r²SCAN+rVV10 gives NbIr$_2$Te$_6$ [C2/m] a volume of 25.4 Å³/atom.

DFT-r2SCAN gives Sm$_2$UN$_4$ [Pbam] a volume of 14.9 Å³/atom.

DFT-r2SCAN gives Mg$_6$ZnAl [P-6m2] a volume of 20.1 Å³/atom.

DFT-r2SCAN gives BaPdGe$_2$ [R-3m] a volume of 23.9 Å³/atom.

r²SCAN+rVV10 gives Cs3SbO3 [P213] a volume of 26.7 Å³/atom. As measured, it has a volume of 27.24 Å³/atom (293 K, diffraction).

DFT-r2SCAN predicts that V2Mo2Al3 [R-3m] has a volume of 14.4 Å³/atom.

r²SCAN+U predicts that BiMnFeCmO$_6$ [P2$_1$] has a volume of 11.8 Å³/atom.

DFT-r2SCAN gives Y$_2$NiRhAl$_4$ [Amm2] a volume of 18.3 Å³/atom.

DFT-r2SCAN predicts that MnV$_2$Te$_4$ [C2/m] has a volume of 25.2 Å³/atom.

DFT-r2SCAN predicts that SrMg$_2$InSn$_2$ [P-3m1] has a volume of 27.4 Å³/atom.

DFT-r2SCAN gives IrPd$_2$Zn$_3$ [P4/mmm] a volume of 13.8 Å³/atom.

DFT-r2SCAN gives Zr$_6$Rh$_{16}$Si$_7$ [Fm-3m] a volume of 14.8 Å³/atom.

DFT-r2SCAN gives Th$_2$C$_2$S [C2/c] a volume of 19.1 Å³/atom.

DFT-r2SCAN gives La$_2$CdO$_4$ [C2/m] a volume of 17.6 Å³/atom.

r²SCAN+U+rVV10 predicts that Ni$_5$(TeO$_3$)$_4$Cl$_2$ [C2/c] has a volume of 14.6 Å³/atom. As measured, Ni5(TeO3)4Cl2 (C2/c) has a volume of 14.85 Å³/atom (diffraction).

r²SCAN+rVV10 gives ordered Rb$_2$AuI$_{0.5}$Cl$_{0.5}$ [P2/m] a volume of 41.2 Å³/atom.